With TM, we obtain for monoclinic Li5SbO4 in C2/m (remark: doubtful: it includes the strain energy of another functional's geometry) an E_form of -1.68 eV per atom. Calculations on trigonal Al2B4N5P in P3m1 with SCAN yield a calculated VBM–CBM gap of 0.00 eV. With evGW@r2SCAN, we obtain for rhombohedral In2ScKBr6 in R3 (at p = 1.5 GPa) a calculated smallest direct gap of 5.479 eV. With B3PW91, we obtain for trigonal Sc2LuLa3O9 in P3m1 ((0001) plane strained biaxially by -3%, remaining dimensions unchanged) a calculated VBM–CBM gap of 4.81 eV. With r²SCAN, we obtain for orthorhombic iron distannide (FeSn2) in Fddd (spin-restricted) a calculated VBM–CBM gap of 0.00 eV. With HSE, we obtain for trigonal SnMg2Te3 in P-3m1 (remark: doubtful: the gap is so narrow that the bands may be crossed or inverted) a calculated VBM–CBM gap of 0.12 eV. Calculations on tetragonal Sn2Ag6Ca in P4/mmm with GGA-PBEsol yield an E_form of -0.15 eV per atom. Calculations on Pb2RuTaO6 in P4/mmm (+2% biaxial strain in the (110) plane) with HSE yield a highest spin magnetic moment among all atomic sites of 0.768 μB. With BEEF-vdW, we obtain for cubic AlNiCo2 in Fm-3m (-1.6% axial strain in the [111] direction) a density of electronic states g(E) within roughly 0.2 eV on either side of the Fermi level of 0.820 states/eV per atom, a ⟨vF⟩ of 2.549 10⁵ m/s, a spin polarization around the Fermi energy of -41.74 %, a highest spin magnetic moment among all atomic sites of 1.109 μB, an E_strain of 3.469 meV per atom and a uniaxial tensile stress (negative in compression) of -5.953 GPa. With r2SCAN+D3(BJ), we obtain for triclinic C2H7N3S2 in P-1 (remark: doubtful) a hole effective mass mh* harmonically averaged over directions of 3.838 m0. With HSE, we obtain for trigonal TiSeO in P31 (at the lattice parameters of GeSeO) a calculated VBM–CBM gap of 2.07 eV. Measurements on unstrained Li3N (P6/mmm) find a band gap of 2.2 eV (300 K). With GGA-PBEsol, we obtain for β-trilithium nitride in P63/mmc (shear strain of +4.5% between the [11-20] and [1-100] directions) a calculated VBM–CBM gap of 1.12 eV. With r²SCAN, we obtain for tetragonal Pd5IrSi3 in I-4m2 a density ρ of 9.855 g cm⁻³, an average nearest-neighbor distance of 2.433 angstrom, a cell parameter a of 4.008 angstrom, a lattice parameter c of 16.96 angstrom and an average nearest-neighbor distance at the 4-coordinate Ir site of 2.410 angstrom. In experiments on unstrained Cu2MgSiS4 (Pmn21), the optical gap is 3.2 eV (at an unstated temperature, by diffuse reflectance). With r2SCAN0, we obtain for wurtzite-stannite Cu2MgSiS4 (biaxial ε∥ = -0.5%, (001) plane) a calculated smallest direct gap of 4.109 eV. With MS-PBEl, we obtain for hexagonal WMoN4 in P-6m2 (biaxial ε∥ = +2%, (11-20) plane) a calculated smallest direct gap of 1.060 eV. Calculations on Zr2Fe2GeSb in I-42d (spins alternating (001) planes) with DFT-LDA yield a net magnetization of 0.00 μ_B/atom.